Y<sub>2</sub>Al<sub>3</sub>BN<sub>6</sub> [#8]; GGA-PBE; density 3.933 g/cm³; mean distance to the nearest neighbour 1.840 Å; lattice constant a 12.27 Å; lattice constant b 3.172 Å; lattice constant c 7.679 Å; β of the conventional cell 92.78 °
NbPtS<sub>2</sub>Se<sub>2</sub> [#10]; PBE+D3(BJ); density 6.926 g/cm³; mean distance to the nearest neighbour 2.474 Å; lattice constant a 5.634 Å; lattice constant b 3.541 Å; lattice constant c 6.138 Å; β of the conventional cell 92.98 °
Ca<sub>3</sub>BiPO<sub>8</sub> [#160]; GGA-PBEsol; density 4.583 g/cm³; mean distance to the nearest neighbour 1.873 Å; lattice constant a 5.723 Å; lattice constant c 18.71 Å; mean distance from the Bi site to its 4 nearest neighbours 1.955 Å
Sr<sub>2</sub>TaSnO<sub>6</sub> [#225]; GGA-PBE; density 6.450 g/cm³; mean distance to the nearest neighbour 2.208 Å; lattice constant a 8.377 Å; mean distance from the Ta site to its 6 nearest neighbours 1.994 Å
K<sub>4</sub>CuAs<sub>2</sub> [#166]; GGA-PBEsol; density 2.533 g/cm³; mean distance to the nearest neighbour 2.892 Å; lattice constant a 5.584 Å; lattice constant c 26.94 Å; mean distance from the Cu site to its 2 nearest neighbours 2.245 Å
HFeO<sub>2</sub> [#63], unrelaxed symmetry: Cmcm; GGA-PBEsol; density 4.517 g/cm³; mean distance to the nearest neighbour 1.563 Å; lattice constant a 2.997 Å; lattice constant b 11.41 Å; lattice constant c 3.819 Å; shortest distance from Fe to another atom 1.916 Å; vs experiment: density = 4.09 g/cm³ (γ, lepidocrocite), a = 3.08, b = 12.5, c = 3.87 Å (295 K, on the paper's own axes)
AgAuPb<sub>4</sub> [#97]; GGA-PBE; density 11.67 g/cm³; mean distance to the nearest neighbour 3.075 Å; lattice constant a 7.432 Å; lattice constant c 5.840 Å; mean distance from the Ag site to its 10 nearest neighbours 3.105 Å
PtNiCu<sub>2</sub> [#166]; GGA-PBEsol; density 12.86 g/cm³; mean distance to the nearest neighbour 2.504 Å; lattice constant a 2.621 Å; lattice constant c 24.79 Å; mean distance from the Pt site to its 12 nearest neighbours 2.640 Å
Pb2HfTiO6 [Fm-3m], +0.75% biaxial strain in the (001) plane; GGA-PBEsol; density 9.385 g/cm³; mean distance to the nearest neighbour 2.144 Å; shortest distance from Pb to its first shell of neighbours 2.840 Å; longest distance from Pb to its first shell of neighbours 2.858 Å; strain normal to the (001) plane -0.492 %
Mg<sub>2</sub>SnSiN<sub>4</sub> [#121]; GGA-PBEsol; density 4.316 g/cm³; mean distance to the nearest neighbour 1.884 Å
ErCo4Si [P-6m2]; GGA-PBE; density 8.743 g/cm³; mean distance to the nearest neighbour 2.455 Å; lattice constant a 5.031 Å; lattice constant c 3.735 Å; mean distance from the Er site to its 18 nearest neighbours 3.057 Å
B2 TiZn [Pm-3m]; GGA-PBEsol; density 6.312 g/cm³; mean distance to the nearest neighbour 2.685 Å; lattice constant a 3.100 Å; mean distance from the Ti site to its 8 nearest neighbours 2.685 Å; vs experiment: a = 3.146 Å (B2 (CsCl type))
Al3B3As4P2 [Amm2]; PBE+D3(BJ); density 3.300 g/cm³; mean distance to the nearest neighbour 2.069 Å; lattice constant a 6.821 Å; lattice constant b 3.579 Å; lattice constant c 19.58 Å
LaYCO [#160]; GGA-PBEsol; density 6.363 g/cm³; mean distance to the nearest neighbour 2.492 Å; lattice constant a 3.608 Å; lattice constant c 17.77 Å; mean distance from the Y site to its 6 nearest neighbours 2.488 Å
Li<sub>2</sub>TaNbO<sub>6</sub> [#146], 77% unlike-species pairs, R3 ordering; GGA-PBEsol; density 5.968 g/cm³; mean distance to the nearest neighbour 1.946 Å; lattice constant a 5.141 Å; lattice constant c 27.99 Å
tantalum carbide [#160]; GGA-PBEsol; density 11.51 g/cm³; mean distance to the nearest neighbour 1.921 Å; lattice constant a 3.332 Å; lattice constant c 34.76 Å; mean distance from the Ta site to its first shell of neighbours 2.083 Å; vs experiment: TaC (fcc, Fm-3m): density = 14.48 g/cm³
cubic nickel oxide, biaxial ε<sub>∥</sub> = -3%, (110) plane; GGA-PBE; density 6.810 g/cm³; mean distance to the nearest neighbour 2.043 Å; shortest distance from O to its first shell of neighbours 2.043 Å; longest distance from O to its first shell of neighbours 2.113 Å; strain normal to the (110) plane 3.518 %; vs experiment: unstrained NiO (bunsenite, Fm-3m): density = 6.67 g/cm³
zinc blende gallium arsenide [#216], biaxial ε<sub>∥</sub> = +1%, (001) plane; GGA-PBE; density 4.950 g/cm³; mean distance to the nearest neighbour 2.507 Å; shortest distance from As to its first shell of neighbours 2.507 Å; longest distance from As to its first shell of neighbours 2.507 Å; strain normal to the (001) plane -0.854 %; vs experiment: unstrained GaAs (sphalerite, F-43m): density = 5318 kg/m³
ZrHf<sub>2</sub>TaSi<sub>8</sub> [#21]; r2SCAN meta-GGA; density 7.535 g/cm³; mean distance to the nearest neighbour 2.606 Å; lattice constant a 4.999 Å; lattice constant b 8.797 Å; lattice constant c 8.557 Å; mean distance from the Hf site to its 14 nearest neighbours 2.935 Å
rock salt zirconium carbide [#225]; DFT-LDA; density 6.903 g/cm³; mean distance to the nearest neighbour 2.316 Å; lattice constant a 4.631 Å; mean distance from the Zr site to its 6 nearest neighbours 2.316 Å; vs experiment: density = 6.59 g/cm³ (B1 (NaCl)), a = 4.689 Å (NaCl type)
BaPbHf<sub>2</sub>O<sub>6</sub> [#8]; r2SCAN meta-GGA; density 9.159 g/cm³; mean distance to the nearest neighbour 2.167 Å; lattice constant a 5.927 Å; lattice constant b 5.872 Å; lattice constant c 8.310 Å; β of the conventional cell 90.00 °
IrCrO<sub>4</sub> [#65]; GGA-PBE (remark: not the ground state); density 8.282 g/cm³; mean distance to the nearest neighbour 1.931 Å; lattice constant a 6.350 Å; lattice constant b 6.355 Å; lattice constant c 3.063 Å; mean distance from the Ir site to its 6 nearest neighbours 1.982 Å
Al3P2As [P3m1]; GGA-PBEsol; density 2.836 g/cm³; mean distance to the nearest neighbour 2.382 Å; lattice constant a 3.917 Å; lattice constant c 9.598 Å; mean distance from the Al site to its 4 nearest neighbours 2.399 Å
Ag<sub>4</sub>Rh<sub>2</sub>HgSi [#160]; DFT-LDA; density 11.74 g/cm³; mean distance to the nearest neighbour 2.558 Å; lattice constant a 4.427 Å; lattice constant c 21.65 Å; mean distance from the Ag site to its first shell of neighbours 2.849 Å